Calculated properties

Within PBEsol, Al6C3TeS2 [C2] is found to have a mean atomic volume of 16.3 Å³/atom.

Within LDA, Sn4PbSeTe4 [I4mm] (+2% biaxial strain in the (100) plane) is found to have a mean atomic volume of 30.9 Å³/atom.

Within r2SCAN, RuK2O2Cl4 [I4/mmm] is found to have a mean atomic volume of 23.6 Å³/atom.

Al4Au3Ag [I4mm] was studied in PBEsol, where its mean atomic volume equals 16.4 Å³/atom.

Within LDA, InHgI [F-43m] is found to have a mean atomic volume of 35.0 Å³/atom.

Within PBEsol+D3, InS [Pnnm] (+1% biaxial strain in the (001) plane) (remark: doubtful: it relaxed to a cell whose proportions differ from the given one's by over 8%) is found to have a mean atomic volume of 22.5 Å³/atom. Experiment gives unstrained InS (Pnnm) a volume of 23.29 Å³/atom (diffraction).

Within LDA, AlBAs2 [P-4m2] (-1.6% uniaxial strain along [001]) is found to have a mean atomic volume of 17.5 Å³/atom.

Within r2SCAN, SnInAu2 [I-4m2] is found to have a mean atomic volume of 21.0 Å³/atom.

CrB-type YGe [Cmcm] was studied in r2SCAN, where its mean atomic volume equals 22.7 Å³/atom.

AlGa2As3 [P-3m1] was studied in GFN1-xTB (tight binding), where its mean atomic volume equals 18.6 Å³/atom.

Sn2ZrGeO8 [I-4] was studied in PBEsol0, where its mean atomic volume equals 10.6 Å³/atom.

Within r2SCAN+D3(BJ), 3R-NbS2 (+1% biaxial strain in the (0001) plane) is found to have a mean atomic volume of 19.8 Å³/atom.

Within Stillinger-Weber (force field), Zn5S3Te2 [C2] (+1.5% uniaxial strain along [010]) is found to have a mean atomic volume of 23.4 Å³/atom.

ZnMg3Cd2S2Se4 [P1] was studied in PBEsol, where its mean atomic volume equals 24.9 Å³/atom.

Within Stillinger-Weber (force field), ZnTe [P6_422] (remark: doubtful: it relaxed to a cell whose proportions differ from the given one's by over 8%) is found to have a mean atomic volume of 26.8 Å³/atom. When ZnTe (F-43m) is measured, the volume is 28.22 Å³/atom (diffraction).

Within r2SCAN+D3(BJ), SnTiSe4 [C2/m] is found to have a mean atomic volume of 24.3 Å³/atom.